| Compound | Space group | Case | Theory | Remark | Result | observed |
|---|---|---|---|---|---|---|
| Bi2 Cd1 Ir11 Ni1 Pt1 Sn12 | R3m, no. 160 | - | r2SCAN | - | degree of elongation of the equilibrium particle shape 1; particle flatness (Wulff model) 2.12; area fraction of the dominant facet family in the Wulff shape 52 %; weighted surface energy of the Wulff shape 0.83 J/m^2; formation energy E$_{f}$ of 5 nm NPs -0.067 eV atom⁻¹; sphericity Ψ of the equilibrium particle shape 0.79 | - |
| B2 Cu2 Ir1 Rh1 | Cc, no. 9 | slab: large | r2SCAN | −1.32 eV and −1.29 eV on other faces | ΔE_NH$_{3}$* (r2SCAN) -1.10 eV | - |
| lead hafnate | R3c, no. 161 | (01$\bar{1}$5) surface plane | r2SCAN | - | surface energy γ 1.16 J/m^2 | - |
| MnInO(BO3) | Pnma | - | r2SCAN+U | - | shear elastic modulus 53 GPa; modulus of elasticity in tension 141 GPa | - |
| cesium uranate | Cmmm, no. 65 | - | r2SCAN+rVV10 | - | net magnetic moment μ 0.00 μ_B/atom | - |
| F2 O4 Te1 Zn2 | P4$_{2}$/mnm, no. 136 | - | r2SCAN | - | average volume per atom 11.4 Å³ per atom | - |
| Ag2 Mg1 Pb1 S4 | I$\bar{4}$, no. 82 | - | r2SCAN | - | crystallographic density D$_{x}$ 4.85 g/cm³; E$_{hull}$ (compound itself excluded from the hull) 102 meV atom⁻¹; cohesive energy of the solid 3.30 eV atom⁻¹ | - |
| ordered Ga$_{0.25}$Al$_{0.75}$N | Cmcm, no. 63 | - | DD-RSH-CAM with spin-orbit coupling | - | computed E$_{gap}$ 5.51 eV | Ga0.25Al0.75N (alloy, P63mc): band gap = 5.2 eV (film, doped, 295 K, photoluminescence) |
| Sr4Ti3GeO12 | P4/mnc | - | r2SCAN | - | shear elastic modulus 120 GPa; modulus of elasticity in tension 296 GPa | - |
| Y4N2Te3 | C2/m | element: N, hole: whole | r2SCAN, with a whole hole | - | first inflection point of the N K-edge with a full core hole 396.9 eV; full-core-hole first-peak position in N 1s XAS 398.8 eV; N K-edge XANES first-peak cross section (full core hole) 1.470 Mb; position of the most intense feature in the nitrogen K-edge spectrum calculated with a full 1s hole 398.8 eV | - |
| Ba31 Br1 H1 O31 | Cm, no. 8 | - | PBE0 | - | formation energy -2.54 eV atom⁻¹ | - |
| GaO | Pbca | - | rev-vdW-DF2 | - | net magnetic moment μ 0.00 μ_B/atom | - |
| Ca5Ga2 | C2/c | interstitial O | r2SCAN | in a cell of 14 atoms | binding energy for single-O insertion 5.69 eV; volume change on inserting one O atom -22.0 Å³ | - |
| As1 Ga1 Mg1 S1 | R3m, no. 160 | - | r2SCAN+rVV10 | - | compression modulus 66 GPa | - |
| beryllium aluminate | Fd$\bar{3}$m, no. 227 | - | r2SCAN+rVV10 | - | compression modulus 229 GPa | BeAl2O4 (chrysoberyl, Pnma): bulk modulus = 242 GPa (single crystal, isothermal, pressure derivative assumed 4, static compression) |
| C1 O3 Pd1 | Pnma, no. 62 | - | r2SCAN+rVV10 | - | formation energy -0.95 eV atom⁻¹ | - |
| Ta2Co5Ir | P4/mmm | interstitial H | r2SCAN | - | binding energy for single-H insertion 0.09 eV; volume change on inserting one H atom 1.2 Å³; change in the cell's net magnetic moment due to a single hydrogen interstitial -0.98 Bohr magnetons; decrease in total magnetic moment on adding one H atom 0.98 Bohr magnetons | - |
| zinc tantalate | R3, no. 146 | helium interstitial | r2SCAN | - | change in the cell's net magnetic moment due to a single helium interstitial 0.00 Bohr magnetons | - |
| chalcopyrite silver aluminum sulfide | - | - | r2SCAN | - | clamped-ion permittivity ε$_{∞}$ computed with the r2SCAN functional 5.29 | - |
| B1 Ir6 Mg2 | Fm$\bar{3}$m, no. 225 | - | r2SCAN | - | shear elastic modulus 109 GPa; modulus of elasticity in tension 286 GPa | - |
| Ge1 Ni2 O14 Tc2 Te1 | P$\bar{3}$1c, no. 163 | - | r2SCAN+U+rVV10 | - | maximum magnetic moment on an individual atom 1.71 Bohr magnetons; magnetization 0.00 T; E(lowest non-FM order) − E(FM) -2 meV per magnetic atom | - |
| Ca1 Na2 Os4 P4 | I4/mmm, no. 139 | - | r2SCAN | - | compression modulus 88 GPa | - |
| TlIn3(OH)8F4 | P-1 | (1-11) surface | HSE06, as a correction to r2SCAN+rVV10 | - | IP (HSE06, most stable facet) 7.94 eV; electron affinity χ calculated with HSE06 4.30 eV | - |
| Cu1 La2 O6 Rh1 | P2$_{1}$/c, no. 14 | - | r2SCANh | - | maximum magnetic moment on an individual atom 0.93 Bohr magnetons; magnetization 0.19 T; E(lowest non-FM order) − E(FM) 24 meV per magnetic atom | - |